Computed values

FeMnP2 (#9)
functional: PET-OMat-S (machine-learned potential)
bulk modulus B_0: 173 GPa

CoMn2Ni (#225), at 6 gigapascals
functional: PBEsol
atomic volume: 11.3 Å³/atom

B3InN4 (#215)
functional: LDA
elastic constant C44: 171.9 GPa
polycrystalline Poisson's ratio ν (Hill average): 0.271
empirically estimated Vickers hardness: 23.85 GPa
v_L (polycrystal): 9.657 km s⁻¹
aggregate shear-wave velocity V_S: 5.415 km s⁻¹
Debye temperature (elastic): 903.4 K

ReSe4W (#187), at 2 gigapascals
functional: optB88-vdW
density of states within about 0.2 eV of the Fermi energy: 0.549 states/eV per atom

Ge3Se4Sn (#6), uniaxial strain ε = +2% along [100]
functional: GW (G0W0@PBEsol)
theoretical minimum direct energy gap: 1.210 eV

MoSi4W (#65), ε_biax = +3% in the (100) plane, all other strains zero
functional: PET-OMAD-S (machine-learned potential)
lowest zone-centre optic mode frequency (negative when imaginary): 156.1 cm-1

matlockite (PbFCl) (P4/nmm)
functional: AM05
theoretical minimum direct energy gap: 3.430 eV
expt.: optical gap 4.59 eV (single crystal, transmission edge)

AlGa4N5 (#119), +0.75% (100) biaxial strain
functional: PBE
c lattice constant: 22.73 Å
D_calc: 5.350 g/cm³
average distance from each atom to its closest neighbor: 1.956 Å
minimum first-shell distance around N: 1.916 Å
maximum first-shell N–neighbour separation r_max: 1.984 Å
(100) out-of-plane strain: -0.369 %

tetragonal H2LiN
functional: PBEsol+SOC
atomic volume: 7.7 Å³/atom
expt.: volume 8.13 Å³/atom (diffraction)

SnSiGe2 (P3m1), +2.4% uniaxial strain along [11-20], other dimensions held
functional: PET-MAD-S 1.6+D3(BJ) (machine-learned potential)
strain energy: 4.454 meV atom⁻¹
longitudinal stress in uniaxial tension (+) or compression (−): 2.364 GPa

Ba2AuGaO4 (P4/mmm)
functional: SevenNet-0 (machine-learned potential)
elastic constant C44: 32.29 GPa

CSi3 (#31)
functional: GFN1-xTB (tight binding)
atomic volume: 16.1 Å³/atom

Bi2Br2GeZr, 2D form, in the unit cell of HfZrBi2Br2
functional: MS2
electron work function: 4.24 eV

CoPtAl2 (P2/m), +1.5% shear strain between [100] and [010]
functional: PBE
density of states within about 0.4 eV of the Fermi energy: 0.426 states/eV per atom

rock-salt tin monoselenide
functional: MACE-MPA-0 (machine-learned potential)
remark: doubtful: it includes the strain energy of another functional's geometry
heat of formation: -0.43 eV/atom
expt.: SnSe (Pnma): formation enthalpy -91 kJ/mol

CdZnSSe (Pmm2), +0.8% biaxial strain in the (001) plane
functional: GLLB-SC
theoretical band gap: 1.87 eV
expt.: Cd0.5Zn0.5S0.5Se0.5 (wurtzite, P63mc): band gap 2.45 eV (film, 300 K, optical transmission)

As2Ga5P3 (#160)
functional: PET-OMat-S+D3(BJ) (machine-learned potential)
heat of formation: -0.35 eV/atom

Al2CuO2S2 (#74), uniaxial strain ε = +0.5% along [010]
functional: PBE
density of states within about 0.4 eV of the Fermi energy: 0.262 states/eV per atom

Al5P2As3 (R3m)
functional: GFN1-xTB (tight binding)
lowest zone-centre optic mode frequency (negative when imaginary): 39.22 cm-1

calcium ruthenium trioxide (CaRuO3) (#140)
functional: PBEsol
remark: doubtful
atomic volume: 11.3 Å³/atom
expt.: CaRuO3 (Pnma): volume 11.29 Å³/atom (diffraction)

MoN (F-43m)
functional: PET-OMAD-S (machine-learned potential)
remark: doubtful: it includes the strain energy of another functional's geometry
heat of formation: -0.22 eV/atom
expt.: MoN (phase not stated): formation enthalpy -17 kcal/mol

AgSc2S4 (I4/mmm)
functional: PBE
D_calc: 3.525 g/cm³
average distance from each atom to its closest neighbor: 2.337 Å
unit-cell parameter a: 4.783 Å
c lattice constant: 13.42 Å
mean radius of the first coordination shell around the scandium site: 2.296 Å

CuFeY (#74)
functional: PBE
remark: doubtful
unit-cell parameter a: 5.073 Å
length of lattice vector b: 5.188 Å

H3MnRb (#221)
functional: SevenNet-0 (machine-learned potential)
atomic volume: 12.7 Å³/atom

CSiSnZr (#156)
functional: PBE
heat of formation: 0.54 eV/atom

MoSi8W3 (#10)
functional: PET-MAD-S 1.6 (machine-learned potential)
remark: without LO-TO splitting
ω_max(Γ): 442 cm-1

CoCu3Pt3 (#44)
functional: EAM (force field)
lowest zone-centre optic mode frequency (negative when imaginary): 39.85 cm-1

AuCSc (#186)
functional: PET-MAD-S 1.6 (machine-learned potential)
elastic constant C44: 58.35 GPa
polycrystalline Poisson's ratio ν (Hill average): 0.331
v_L (polycrystal): 4.159 km s⁻¹
aggregate shear-wave velocity V_S: 2.091 km s⁻¹
Debye temperature (elastic): 282.4 K

MnO6Sr2Ti (#123), at 12 gigapascals
functional: HSE06
remark: not the ground state
magnetization M: 0.30 μB per atom

HfNiSi4Ti2 (#6), at 20 gigapascals
functional: PBEsol
relative volume variation: -12.18 %

hafnium ditelluride (HfTe2) (#164)
functional: LDA
density of states within about 0.2 eV of the Fermi energy: 0.311 states/eV per atom
Fermi velocity averaged over the Fermi surface: 5.563 10⁵ m/s

Pt3Se8Zr (#12), ε = +3% along [001], all other strain components zero
functional: PBE
density of states within about 0.4 eV of the Fermi energy: 0.251 states/eV per atom